DFT (r2SCAN) gives MnPdZn intermetallic [Pnma] an E$_{form}$ of -0.41 eV/atom.
hybrid DFT (HSE06) gives Cd$_5$MnO$_4$(OH)$_7$F$_2$ [P3m1] a calculated energy band gap of 2.87 eV.
r2SCAN+rVV10 gives Sc$_3$AlTe$_6$ (scandium aluminum telluride) [P$\bar{3}$m1] (non-spin-polarized) a ρ$_{calc}$ of 5.00 g/cm^3, a cohesive energy per atom of 4.33 eV/atom and a density of states at the Fermi energy of 0.017 per eV per atom.
In experiments on KSbO3 (R-3), the volume is 15.11 Å³/atom (diffraction). r2SCAN+rVV10 predicts that potassium metaantimonate [R$\bar{3}$] has a mean atomic volume of 15.2 Å3/atom.
DFT (r2SCAN) predicts that LiAl$_2$NbO$_6$ (lithium aluminum niobium oxide) [R3] has a mean atomic volume of 9.5 Å3/atom.
r2SCAN+rVV10 gives HgNiSe2 [I4/mcm] a magnetic moment of 0.00 μB per atom.
DFT (r2SCAN) gives Cs$_4$SiTe$_4$ [P$\bar{4}$3n] a magnetic moment of 0.00 μB per atom.
DFT (r2SCAN) gives ScMnAl$_2$Si$_2$ (scandium manganese aluminum silicide) [P6$_3$/mmc] a magnetic moment of 0.01 μB per atom.
DFT (r2SCAN) predicts that Na$_4$Ni$_3$AuF$_{12}$ (sodium nickel gold fluoride) [P2$_1$/c] has an E$_{form}$ of -2.34 eV/atom.
Experimentally, PbTiO3 (P4mm) has a Young's modulus of 81 GPa (298 K). r2SCAN+rVV10 predicts that pre-perovskite lead titanate has a shear modulus of 46 GPa and a modulus of elasticity in tension of 114 GPa.
DFT (r2SCAN) gives Zr$_3$MoN$_5$ (zirconium molybdenum nitride) [P6$_3$/mcm] an E$_{form}$ of -1.29 eV/atom.
r2SCAN+rVV10 predicts that MgZn2Be2Te5 [P-3m1] has a magnetic moment of 0.00 μB per atom.